Computed values

When stannite Cu2CdSnSe4 is calculated with hybrid DFT (HSE06) (remark: doubtful), the calculated largest Eg near the Fermi energy is 0.608 eV. Experimentally, Cu2CdSnSe4 (I-42m) has a band gap of 0.96 eV. We ran OFR2 on Ta12S23Br (#157) and found that its DOS within ~0.4 eV of EF is 0.551 states/eV per atom. When the Cs2Po5(001) surface (#12) (15.9 Å film) is calculated with vdW-DF-C09 (remark: doubtful: it includes the strain energy of another functional's geometry), the γ_surf is 0.3 J/m². When Lu8O8H7F (#160) is calculated with DD-RSH-CAM+SOC, the calculated bandgap is 5.3 eV.